Formula	Symmetry	Case	experimental value	Theory	Theoretical minimum direct energy gap [eV]
MnPS3	C2/m	+3% biaxial strain in the (001) plane	unstrained MnPS3 (monoclinic, C2/m): band gap = 3.0 eV	LDA	1.010
orthorhombic perovskite RbNbO3	-	-	-	PBE	3.667
layered α-LiAlO2	-	ε_biax = +2.4% in the (0001) plane, all other strains zero	-	HSE06@PBE	7.718
Tl6SiGeF14	Cmmm, no. 65	under an applied pressure of 4.5 GPa	-	HSE06@PBE	4.409
α-CsSO2F	-	-	-	PBE	4.700
LaLuO3	C2/m	+1% uniaxial strain along [100]	unstrained LaLuO3 (perovskite, Pnma): optical gap = 5.6 eV	r2SCAN	4.397
ordered Ga0.25Al0.75N	Pm, no. 6	-	Ga0.25Al0.75N (alloy, P63mc): band gap = 5.2 eV (film, doped, 295 K, photoluminescence)	GW (G0W0 from PBEsol)	4.821
Bi2Sb2SeTe5	Pm, no. 6	-	-	HSE06@PBE	0.842
Sr3HfTi2O9	P4/mmm, no. 123	ε_biax = -0.5% in the (100) plane	-	r2SCAN	2.576
BN	F-43m	-	BN (hexagonal (layered), P63/mmc): smallest direct gap = 6.42 eV (film, 300 K, photocurrent excitation spectroscopy)	GW (G0W0 from LDA)	11.04
ScCu2AlO4	P312, no. 149	-	-	PW91	2.256
lithium niobate-type ZnGeO3	-	ε_biax = +2% in the (0001) plane	-	HSE06@PBE	3.228
beta-CuBr	P63mc	-	CuBr (zincblende, F-43m): band gap = 2.98 eV	PBE0	2.051
HfZrGeSiS8	I-4, no. 82	-	-	PBE	0.714
Lu3GaO6	R3, no. 146	-	-	HSE06	5.718
wurtzite BeTe	-	ε_biax = +1.5% in the (0001) plane	unstrained BeTe (F-43m): smallest direct gap = 4.1 eV (298 K)	PBEsol	2.499
Cs2LiInCl6	Fm-3m, no. 225	-	-	HSE06@PBE	4.058
PHF2	P212121, no. 19	-	-	PBE0@PBE	4.964
ordered Sn0.125Si0.375Ge0.5	P-43m, no. 215	-	-	GW (G0W0 from PBEsol)	0.663
demicheleite-(I) (BiSI)	-	+3% [010] uniaxial strain	unstrained BiSI (Pnma): smallest direct gap = 1.63 eV (room-temperature photoluminescence peak)	PBE0@PBE	3.122
ordered Zr0.5Hf0.5O2	P4/mmm, no. 123	-	-	GW (G0W0 from PBE)	4.739
Sc2AlGaO6	Cm, no. 8	ε_biax = +2.4% in the (010) plane	-	PBEsol	2.571
wurtzite MgO	-	uniaxial ε_[0001] = +2.4%, ε_⊥ = 0	unstrained MgO (rock-salt, Fm-3m): band gap = 7.8 eV (approximate)	GW (G0W0 from PBE)	5.595
stishovite (SiO2)	-	under an applied pressure of 2 GPa	SiO2 (P42/mnm) at ambient pressure: optical gap = 8.75 eV (single crystal, 290 K, optical absorption threshold)	HSE06@PBE	7.631